## SnGe3Se3Te (space group Pm, no. 6), Sn_Ge^× defect (site 2 of 3), 32 atoms/cell
LDA results
calculated highest occupied to lowest unoccupied eigenvalue gap: 0.077 eV

## CdMn2S4 (space group Fd-3m)
SevenNet-l3i5 (machine-learned potential) results
remark: not the ground state
E_form: -0.57 eV/atom

## Hg2ZnTe3 (space group Imm2, no. 44), (010)-oriented surface, slab thickness = 20.6 Å
rSCAN results
remark: doubtful: it includes the strain energy of another functional's geometry
surface energy σ: 0.16 J m⁻²

## Y2Sc3N5 (space group I4/mmm, no. 139)
PET-OMat-S (machine-learned potential) results
minimum optical phonon frequency ω_min at the Γ point (imaginary modes negative): 118.4 cm⁻¹

## InGaSb2 (space group Cm), Al substituting for Ga (6-fold site), 1 in 8
PET-MAD-S 1.6 (machine-learned potential) results
substitution energy: 0.08 eV

## RhCo (space group Amm2), (010) surface, 5.5 Å film
r²SCAN results
remark: doubtful: it includes the strain energy of another functional's geometry
surface energy σ: 2.36 J m⁻²

## InGaAlN3 (space group P3m1, no. 156), Pb_Ga defect, substitution level 1/4
PBEsol results
remark: doubtful
total magnetic moment per cell: 0.113 μ_B
largest atomic spin magnetic moment: 0.016 μ_B

## Sr2Cl2BrI (space group R3m, no. 160), (11-20)-oriented surface, slab thickness = 7.2 Å
PBE results
ionization potential: 5.78 eV

## KNi2Se2 (space group I4/mmm, no. 139)
SevenNet-l3i5 (machine-learned potential) results
average volume per atom: 20.4 Å3/atom
experimental value: volume = 20.49 Å³/atom (diffraction)

## AlB2N3 (space group Cc), (010) surface, 12.1 Å film
HSE06@PBE results
ionization potential: 6.16 eV

## PtNiGe2 (space group P21/m), (010) surface, 5.4 Å film
PET-MAD-S 1.6 (machine-learned potential) results
surface energy σ: 1.41 J m⁻²

## Ta2O5 (space group Cmmm), W substituting for Ta, 1 in 8
rVV10 results
remark: doubtful: it includes the strain energy of another functional's geometry
substitution energy: 3.22 eV